Simulation summary

Compound; Space group; System; experimental value; Theory; Remark; Result
GaB3N2P2; No. 44; -; -; r2SCAN+D4; doubtful: it includes the strain energy of another functional's geometry; heat of formation -0.2 eV per atom
Pb4CdSnS6; P-3m1; -; -; r2SCAN; -; lowest Γ-point phonon frequency excluding acoustic modes (imaginary reported as negative) 19.95 cm-1
Sr4Mn4Sn3Ge; No. 107; -; -; PBEsol; not the ground state; theoretical band gap 0.0 eV
Co4ZrTaSi4; No. 65; +1.6% (001) biaxial strain; -; r2SCAN+SOC; -; "electronic density of states near the Fermi level (within about 0.2 eV) 0.421 states/eV per atom; elastic strain energy 9.290 meV per atom; average of the two in-plane principal stresses (tension taken as positive) 7.045 GPa"
VMoSi3Ge; No. 8; +1.5% (100) biaxial strain; -; vdW-DF2; -; average volume per atom 15 Å3/atom
ScHfN2; No. 194; -; -; LDA; doubtful: it includes the strain energy of another functional's geometry; heat of formation -2.2 eV per atom
Pb4SnTe5; No. 166; -1% (0001) biaxial strain; -; r2SCAN; -; "cell parameter a 4.551 Å; lattice parameter c 56.91 Å; density 7.737 g/cc; mean nearest-neighbour (NN) spacing 3.233 Å; minimum distance from Te to its nearest neighbors 3.189 Å; longest center-to-vertex distance in the Te coordination polyhedron 3.260 Å"
wolframite-type NiMoO4; No. 13; -3% (001) biaxial strain; unstrained NiMoO4 (P2/c): highest zone-centre phonon = 852 cm⁻¹ (polycrystal, 295 K, Raman spectroscopy); HSE06; "not the ground state; without LO-TO splitting"; highest-frequency Γ mode without LO–TO splitting 920 cm-1
SrMgAu2Sn2; No. 164; -; -; HSEsol+SOC; -; average volume per atom 23 Å3/atom
Ta2BeNb3; No. 166; -; -; PBEsol+DMFT; -; "maximum dynamically screened moment of a d shell in the paramagnetic state 0.114 μ_B; highest instantaneous on-site magnetic moment of the d electrons 1.734 μ_B; QP mass enhancement 1.058"
K2ZrH6; No. 189; -; -; PET-OMat-S+D3(BJ) (machine-learned potential); -; heat of formation -0.4 eV per atom
Ni2CuPb; No. 139; -; -; LDA; -; Debye temperature from elastic constants 265.6 K
BaPb3Te4; No. 65; -; -; r2SCAN; -; "cell parameter a 9.452 Å; cell parameter along the b axis 13.35 Å; lattice parameter c 4.718 Å; density 7.082 g/cc; mean nearest-neighbour (NN) spacing 3.295 Å"
RbLi2As; No. 166; -; -; vdW-DF2; -; "Hill-averaged shear modulus G_H 12.96 GPa; modulus of elasticity (Hill average) 31.81 GPa; elastic constant C11 64.18 GPa; elastic constant C12 10.76 GPa; elastic constant C13 0.52 GPa"
MgMn2O3; No. 71; -; -; HSE06; not the ground state; heat of formation -2.1 eV per atom
MgGeN2; No. 122; -; -; WC; doubtful: it includes the strain energy of another functional's geometry; heat of formation -0.6 eV per atom